crystal & symmetry & system & measured & functional & remark & result \\
\hline
LaHfCo10 & Pmmm & neutral La interstitial, 24-atom cell & - & r2SCAN & - & largest displacement of a host atom 0.654 Å \\
211 MAX phase Ti$_2$AlC & - & zinc dopant on a titanium site ($\mathrm{Zn_{Ti}}$), 1 in every 16 substituted & - & r2SCAN & - & energy of substitution 3.26 eV \\
In2AsSb & P4/nmm & - & - & mBEEF & doubtful: it includes the strain energy of another functional's geometry & formation energy per atom 0.00 eV/atom \\
ZrTi$_6$N$_7$ & I4/mmm & chlorine dopant on a nitrogen site ($\mathrm{Cl_{N}}$) (site 1 of 4), with 7.14% chlorine & - & HSE06 & - & density of states N(E) averaged over approximately E$_F$ ± 0.4 eV 0.258 states/eV per atom \\
RhSn$_2$(101) surface & I4/mcm & film thickness 10.6 Å & - & rev-vdW-DF2 & - & work function φ 4.57 eV \\
MgTl$_2$SiTe$_4$(100) surface & I-42m & film thickness 8.3 Å & - & r2SCAN+SOC & - & CBM depth below vacuum 4.68 eV \\
Sr$_4$CrMoO$_8$ & Cmmm & - & - & PBEsol & doubtful & Hill shear modulus 70.07 GPa; Young's modulus (Voigt–Reuss–Hill average) 180.0 GPa; highest zone-center phonon frequency of the computed cell 781.8 cm^-1; alloy formation enthalpy from the I4/mmm parent compounds Sr$_2$MoO$_4$ and Sr$_2$CrO$_4$ -40.45 meV/atom; polycrystalline Poisson's ratio ν (Hill average) 0.285; longitudinal wave velocity of the polycrystalline aggregate 6.441 km s⁻¹ \\
Ta$_3$B$_2$ & P4/mbm & copper dopant on a tantalum site ($\mathrm{Cu_{Ta}}$) (12-fold site), with 8.33% copper & - & r2SCAN & - & density of states N(E) averaged over approximately E$_F$ ± 0.4 eV 0.297 states/eV per atom \\
Sr$_2$Ta$_2$O$_7$ & C2/m & chlorine dopant on an oxygen site ($\mathrm{Cl_{O}}$) (3-fold site), 1 in every 21 substituted & undoped Sr2Ta2O7 (Cmcm): band gap = 4.6 eV & vdW-DF-cx & - & calculated widest band gap in the vicinity of the Fermi level 2.949 eV; calculated energy of the lowest unoccupied state relative to the highest occupied state 1.057 eV \\
SrMgH4 & Cmc21 & (010) surface, 19.9 Å film & - & sX-LDA & - & ionisation energy 5.35 eV \\
HfZrTaS$_6$ & P312 & two-dimensional (2D) nanosheet, 2 layers thick & - & r2SCAN+D3(BJ) & - & work function φ 5.30 eV \\
NdZnAsO & P4/nmm & - & - & r2SCAN & - & V/N 18.2 A^3/atom \\
monoclinic ZnP$_2$ & - & bismuth dopant on a phosphorus site ($\mathrm{Bi_{P}}$) (site 1 of 4), 1 in every 32 substituted & - & vdW-DF-cx & - & energy of substitution 1.90 eV \\
Ru$_2$CoAl$_3$ & Fmmm & zinc dopant on an aluminum site ($\mathrm{Zn_{Al}}$) (next to 2 Co and 6 Ru), 1 in every 12 substituted & - & PBEsol & - & density of states N(E) averaged over approximately E$_F$ ± 0.4 eV 0.766 states/eV per atom \\
Hf$_2$TiSiC$_4$(11-20) surface & P3m1 & film thickness 8.5 Å & - & PBEsol & - & E$_{surf}$ 1.70 J m⁻² \\
Ti$_5$Se$_4$ & I4/m & nitrogen dopant on a selenium site ($\mathrm{N_{Se}}$), 1 in every 12 substituted & - & rev-vdW-DF2 & - & density of states N(E) averaged over approximately E$_F$ ± 0.4 eV 0.783 states/eV per atom \\